HISS run on BaS3 [Aea2], (100) surface, 3.4 Å film finished: theoretical smallest direct gap = 2.567 eV [experimental value: BaS3 (P-421m): optical gap 2.6 eV (give or take 0.1, at room temperature, from a Tauc plot of transmittance, on a polycrystalline film)]
DFT (PBEsol) run on Ca3InN3 [P63/m, No. 176] finished: theoretical smallest direct gap = 0.918 eV